AlB2-type VB2 in P6/mmm, Mn substituting for V, 1 in 8; LDA (remark: doubtful: it includes the strain energy of another functional's geometry); substitution energy E_sub: 1.88 eV
hP12-WB2, carbon-for-boron substitution (site 2 of 3), x_C = 3.12%; r2SCAN; cell length a: 3.002 Å; lattice parameter c: 14.04 Å; ⟨d⟩ from the doped site to its 3 NNs: 1.685 Å; volume change per atom: -0.248 %
ordered Ga1.5Al0.5O3 in R3, rhombohedral, neutral gallium-site vacancy (site 2 of 3), 40 atoms/cell; PBEsol; cell spin magnetic moment: 2.999 μ_B; maximum local spin moment: 0.379 μ_B
vacancy-ordered double perovskite Cs2PtBr6 in Fm-3m, cubic, (110) face, thickness t = 3.8 Å; PBEsol; theoretical energy gap: 1.88 eV; vs experimental value: bulk Cs2PtBr6 (Fm-3m): optical gap 1.88 eV (powder)
cubic Na3Bi; PBE0; theoretical largest spacing between adjacent energy levels near the Fermi level: 0.996 eV; theoretical HOMO-LUMO energy gap ΔEHL: 0.996 eV; vs experimental value: Na3Bi (6-layer polytype, P63/mmc): band gap 0.07 eV (film, 4 layers, 4.5 K, scanning tunnelling spectroscopy)
In5GaP6 in P31m, trigonal; HSE06@PBE; theoretical energy gap: 1.29 eV
layered hexagonal AlN in P63/mmc, (10-10) surface, 17.2 Å film; r2SCAN; EA: 2.37 eV; vs experimental value: AlN (P63mc): electron affinity 1.9 eV
InSbTe3, neutral Sb vacancy in a sheet, 20-atom cell; PBE (remark: doubtful); work function Φ: 4.91 eV
BNbO4 in I41/amd, (110) surface, 6.5 Å film; LDA; ionization energy: 8.15 eV
Be3ZnO4, slab cut parallel to the (010) plane, thickness t ≈ 10 Å (ordered-cell indices); LDA; work function Φ: 4.95 eV
Sn3SSe5 in Cm, sheet, 1 layer; r²SCAN+D3(BJ) (remark: doubtful); conduction-band effective mass: 0.33 m0
LiCl in R-3m, rhombohedral, neutral copper interstitial, +1% biaxial strain in the (111) plane, 32-atom supercell; MS2; cell spin magnetic moment: 1 μ_B; maximum local spin moment: 0.187 μ_B
Cr2SbBr2I in Pmm2, orthorhombic, 2D slab, 1 ML; LDA (remark: doubtful); density of states N(E) averaged over approximately EF ± 0.2 eV: 0.618 states/eV per atom
SnSi5C6 in P3m1, trigonal, neutral silicon-site vacancy (site 3 of 5), 48 atoms/cell; PBEsol; avg. 1NN radial relaxation around the defect (+ outward, − inward): 0.251 Å; largest displacement of a host atom: 0.290 Å
ordered Hf0.5Ti0.5S2 in Cmmm, orthorhombic, vanadium-for-hafnium substitution, sublattice concentration 1/4; r2SCAN (remark: doubtful); substitution energy E_sub: 2.83 eV
NbWS4 in Pm; PBE+D3(BJ); formation enthalpy: -1.07 eV per atom
PtNiSi2 in Pmc2_1, orthorhombic; MACE-MPA-0 (machine-learned potential); V/N: 13.7 A^3/atom
CoNiCu in I4mm, (110) surface, 5.3 Å film; r2SCAN; work function Φ: 4.65 eV
pyrite-type MgTe2 in Pa-3, As substituting for Te, 1 in 16; PBE (remark: doubtful); cell spin magnetic moment: 0.351 μ_B; maximum local spin moment: 0.055 μ_B
HgSbSeS2, 2D slab; PET-OMat-S (machine-learned potential); ΔE_mix vs. isostructural 2D HgSbS3 and 2D HgSbSe3: 2.544 meV atom⁻¹
SnSe2, neutral tin-site vacancy in a sheet, 36 atoms/cell; HSE06; theoretical HOMO-LUMO energy gap ΔEHL: 0.228 eV; cell spin magnetic moment: 4 μ_B; maximum local spin moment: 0.385 μ_B
Mg3Zn2O5 in Immm, (010) surface, 8.5 Å film; PBEsol; γ_surf: 0.91 J/m2
ordered In0.5Ga0.5S in P-3m1, trigonal, 2D slab, 2 ML; HSE06@PBE; theoretical energy gap: 2.27 eV
CuAuSn in I4/mmm, tetragonal, (100) face, thickness t = 8.1 Å; r2SCAN (remark: doubtful: the k-mesh, or the interpolation on it, may be too coarse); density of states N(E) averaged over approximately EF ± 0.2 eV: 0.292 states/eV per atom